Simulation summary

compound & symmetry & system & functional & remark & formation energy per atom [eV atom⁻¹] & observed \\
\hline
BeZnSe$_{2}$ & R3m & - & PBEsol & - & -0.69 & - \\
InGaO$_{2}$ & Pna2$_{1}$ & - & LDA & doubtful: it includes the strain energy of another functional's geometry & -1.48 & - \\
Pb2ZrHfO6 & P4mm & - & PBEsol & - & -2.61 & - \\
BAl$_{3}$As$_{4}$ & Amm2 & - & PBEsol & - & -0.18 & - \\
NbSSe & - & 2D slab & PBEsol & - & -0.99 & - \\
GaLuO3 & R32 & - & r²SCAN & doubtful: it includes the strain energy of another functional's geometry & -2.84 & - \\
Cd$_{2}$SSe & P3m1 & - & PET-OMat-S (machine-learned potential) & - & -0.63 & - \\
In$_{5}$P$_{2}$As$_{2}$Sb & R3m & - & r²SCAN & doubtful: it includes the strain energy of another functional's geometry & -0.31 & - \\
Sr$_{6}$SnGeO$_{2}$ & Imm2 & - & BLYP+D3(BJ) & - & -1.87 & - \\
α-sodium metaaluminate & R$\bar{3}$m & - & revPBE & doubtful: it includes the strain energy of another functional's geometry & -2.41 & NaAlO2 (Pna21): formation enthalpy -1133 kJ/mol (298 K) \\
tin(IV) nitride & I$\bar{4}$3d & - & PBEsol & doubtful & 0.23 & - \\
InScO$_{3}$ & P2/m & - & PBEsol & - & -2.65 & - \\
Y$_{2}$Sc$_{4}$GaN$_{7}$ & R3m & - & PBE & - & -1.53 & - \\
MoCSi & I4mm & - & LDA & doubtful: it includes the strain energy of another functional's geometry & 0.32 & - \\
tetragonal tungsten(VI) oxide & P4/nmm & - & PBEsol & doubtful: it includes the strain energy of another functional's geometry & -2.19 & WO3 (P21/c): formation enthalpy -842.9 kJ/mol \\
BaNi$_{2}$GeAs & C2/m & - & PBEsol & - & -0.58 & - \\
Cs2HgGeBr6 & P4/mmm & - & PBE & - & -1.22 & - \\
Fe7Co6Ni & P2/m & - & revPBE & doubtful: it includes the strain energy of another functional's geometry & -0.08 & - \\
MoReS2Se2 & P-6m2 & - & PBE+D3(BJ) & - & -0.53 & - \\
SrPbSn$_{2}$O$_{6}$ & Pmn2$_{1}$ & - & SevenNet-l3i5 (machine-learned potential) & - & -1.81 & - \\
Ga$_{2}$Al$_{3}$AsSb$_{4}$ & Imm2 & - & rSCAN & doubtful: it includes the strain energy of another functional's geometry & -0.29 & - \\
LuHfNO2 & Pmma & - & r²SCAN & - & -2.75 & - \\
Rb2AuSbI6 & P4/mmm & - & PBEsol & - & -0.88 & - \\
NbWS$_{4}$ & P$\bar{6}$m2 & - & LDA & doubtful: it includes the strain energy of another functional's geometry & -1.13 & - \\
PbGe$_{2}$Se$_{3}$ & Immm & - & LDA & doubtful: it includes the strain energy of another functional's geometry & -0.34 & - \\
PbCdSSe & Pmm2 & - & PBE & - & -0.48 & - \\
spinel ZnCr2S4 & Fd-3m & - & PET-OMat-S (machine-learned potential) & - & -0.78 & - \\
PbMg$_{2}$SeTe$_{2}$ & Imm2 & - & PBEsol & - & -0.65 & - \\
B$_{3}$N$_{2}$P & Cm & - & TPSS & doubtful: it includes the strain energy of another functional's geometry & -0.48 & - \\
TiV2MoN4 & P-3m1 & P-3m1 order with 9% unlike pairs & SevenNet-l3i5 (machine-learned potential) & - & -1.03 & - \\
La$_{2}$TiFeO$_{6}$ & P4/mmm & - & PBEsol & doubtful: it includes the strain energy of another functional's geometry & -2.92 & - \\
In$_{3}$AlP$_{3}$As & R3m & - & PET-MAD-S 1.6 (machine-learned potential) & - & -0.44 & - \\